Simulation summary

- CsAgO (I4/mmm), on the lattice of CsAuO: CAM-B3LYP calculated smallest direct gap 5.650 eV, shear modulus (Hill average) 8.64 GPa, Young's modulus (Hill average) 23.14 GPa, elastic constant C11 40.67 GPa, elastic constant C12 17.22 GPa, elastic constant C13 15.48 GPa
- tetragonal MgNiPt2 (P4/mmm, #123), ISPIN = 1: DFT (PBEsol) calculated band gap 0.00 eV
- rhombohedral CdS3Sn3Te (R3m, #160), lattice fixed to that of CdZn3S3Te: DFT (PBEsol) density of states within about 0.2 eV of the Fermi level 0.536 states/eV per atom
- monoclinic Al2BaO6Zr (P2_1/c, #14), +2.4% equibiaxial strain in (001): MACE-MPA-0 (machine-learned potential) energy relative to the unstrained cell 8.022 meV/atom, mean in-plane stress, positive in tension 3.721 GPa
- α-Bi2O3 (P2_1/c, #14), ε_[100] = +2%, uniaxial: evGW0@r2SCAN calculated band gap 3.14 eV; vs measured: unstrained Bi2O3 (α, monoclinic, P21/c): band gap 2.8 eV
- rhombohedral Co2Fe2Si (R-3m, #166): PBEsol+SOC net magnetic moment 1.37 μB/atom
- tetragonal AlNd2Ni4Si3 (P-4m2, #115): PET-OMat-S (machine-learned potential) volume 15.9 Å³/atom
- monoclinic O4TaV (P2/c, #13): r2SCAN meta-GGA (remark: without LO-TO splitting) highest zone-center phonon frequency 815 cm-1
- cubic O4SnW (P2_13, #198): AM05 calculated smallest direct gap 3.616 eV; vs measured: optical gap 2.91 eV (β, powder, microcubes)
- N3Br (Cmc21), at 4 GPa: PET-OMat-S+D3(BJ) (machine-learned potential) volume 14.7 Å³/atom
- trigonal GaIO6Pb (P312, #149): r2SCAN+rVV10 mean electron effective mass 0.51 m_e
- monoclinic CGeSn (P2/c, #13): r2SCAN meta-GGA density 5.757 g/cm³, mean distance to the nearest neighbour 2.051 Å, lattice constant a 4.799 Å, lattice constant b 4.805 Å, lattice constant c 10.18 Å, β of the conventional cell 91.60 °
- monoclinic I2Sb (C2/m, #12): rev-vdW-DF2 density 5.292 g/cm³, mean distance to the nearest neighbour 3.049 Å, lattice constant a 14.83 Å, lattice constant b 4.262 Å, lattice constant c 10.41 Å, β of the conventional cell 134.2 °
- orthorhombic O2Pb (Pnma, #62): SevenNet-l3i5 (machine-learned potential) volume 14.0 Å³/atom; vs measured: O2Pb (P42/mnm): volume 13.87 Å³/atom (diffraction)
- rhombohedral Fe6Si (R-3m, #166), under an applied pressure of 2.5 GPa: PBEsol+DMFT largest lasting moment of a d shell in the paramagnet 2.027 μB, largest instantaneous moment of a d shell 2.429 μB
- trigonal LiNaTe2Zn (P3m1, #156), +3% equibiaxial strain in (0001): DFT (PBEsol) mean electron effective mass 0.10 m_e
- GaAl2As3 (P3m1): DFT (PBEsol) volume 23.0 Å³/atom
- SiHF3 (P63), at 2 GPa: rVV10 calculated band gap 8.20 eV
- trigonal CGe4Si (P3m1, #156), -3% equibiaxial strain in (0001): DFT (PBEsol) density of states within about 0.2 eV of the Fermi level 0.253 states/eV per atom, energy relative to the unstrained cell 18.21 meV/atom, mean in-plane stress, positive in tension -4.659 GPa
- trigonal ordered Mg0.5Hg0.25Cd0.25Se (P3, #143): PET-OMat-S+D3(BJ) (machine-learned potential) volume 27.5 Å³/atom
- TaNb2MoCo8 (P3m1), at 5 GPa: rev-vdW-DF2 (remark: doubtful) net magnetic moment 0.03 μB/atom
- trigonal Hg2MgSeTe2 (P3m1, #156), lattice fixed to that of Hg2CdSeTe2: Hartree-Fock calculated band gap 5.82 eV
- monoclinic Ag3OPS3 (Cm, #8), lattice fixed to that of Ag3POSe3: r2SCAN meta-GGA calculated smallest direct gap 1.836 eV
- tetragonal Cu8Si (I4/mmm, #139): PET-OMAD-S (machine-learned potential) elastic constant C44 77.93 GPa, Poisson's ratio (Hill average) 0.349, longitudinal speed of sound in a polycrystal 4.953 km/s, transverse speed of sound in a polycrystal 2.382 km/s, elastic Debye temperature 354.0 K